Computed values

According to PET-OMAD-S (machine-learned potential), AlB2-type ScB2 has a V/N of 9.8 Å3/atom. Experimentally, it has a volume of 10.08 Å³/atom (diffraction).
According to r²SCAN, Ta2AgAl5 (P4/mmm) has an electronic DOS in a window of about ±0.2 eV centered on the Fermi energy of 0.532 states/eV per atom.
According to r²SCAN, MoSrS4 (No. 88) has a me* of 0.91 m₀.
At the r²SCAN level, NaNCO (No. 160) (biaxially strained by -0.75% in the (0001) plane) shows a unit cell dimension a of 3.534 Å, a cell parameter along the c axis of 15.12 Å, a D_calc of 1.979 g cm⁻³, a ⟨dNN⟩ of 1.502 Å, a shortest N nearest-neighbour distance of 1.185 Å and a distance from N to its farthest first-shell neighbor of 1.185 Å. Experiment gives unstrained NaNCO (F5_1 type, R3m) a density of 1.937 g/cm³. Experiment gives unstrained NaNCO (R3m) a = 3.576, c = 15.1 Å.
According to HSE03, TiSiO4 (No. 216) has a calculated Eg^dir of 5.755 eV.
According to LDA (VWN), Ru2GeSi (No. 123) has an average Fermi velocity of 8.879 10⁵ m/s.
At the GGA-PBEsol level, Mo2SrBaO8 (No. 82) shows a bulk elastic modulus of 67 GPa.
According to GGA-PBEsol, 2H-GaCuO2 has a frequency of the lowest Γ-point optical mode (negative values denote imaginary frequencies) of 51.45 cm-1, a direction-averaged lattice contribution to the thermal conductivity at room temperature of 26.53 W/(m K), a basal-plane (⊥ c) lattice thermal conductivity at room temperature of 20.26 W/(m K), a c-axis lattice thermal conductivity at room temperature of 39.08 W/(m K) and an average κL at room temperature (isotopically pure) of 27.02 W/(m K).
According to GGA-PBEsol, rock-salt CaSe has a calculated Eg^dir of 2.844 eV. As measured, it has a smallest direct gap of 4.9 eV (at an unstated temperature).
At the GGA-PBEsol level, B2 MgLa (Pm-3m) shows an electronic DOS in a window of about ±0.2 eV centered on the Fermi energy of 1.014 states/eV per atom, an average Fermi velocity of 3.728 10⁵ m/s, a direction-averaged Drude plasma frequency of 3.831 eV and an orientationally averaged ρλ figure of merit of 14.30 10⁻¹⁶ Ω m².
According to GW (G₀W₀@PBE), macedonite (TiPbO3) has a calculated band gap of 3.49 eV.
At the r²SCAN level, C15 V2Ta (No. 227) (under 6 GPa) shows an electronic DOS in a window of about ±0.2 eV centered on the Fermi energy of 1.257 states/eV per atom.
According to rigid-ion Morse (force field), rutile SnO2 ([001] axis strained by +1%, remaining dimensions unchanged) has a frequency of the lowest Γ-point optical mode (negative values denote imaginary frequencies) of 170.7 cm-1.
At the GGA-PBEsol level, NbTaSi (No. 156) (remark: without LO-TO splitting) shows a highest optical phonon frequency at Γ of 423 cm-1.
At the DFT-LDA level, ScAlP2 (P3m1) shows a frequency of the lowest Γ-point optical mode (negative values denote imaginary frequencies) of 69.30 cm-1.
At the HSE06@PBE level, fluoroperovskite CaCsF3 shows a calculated Eg^dir of 9.264 eV.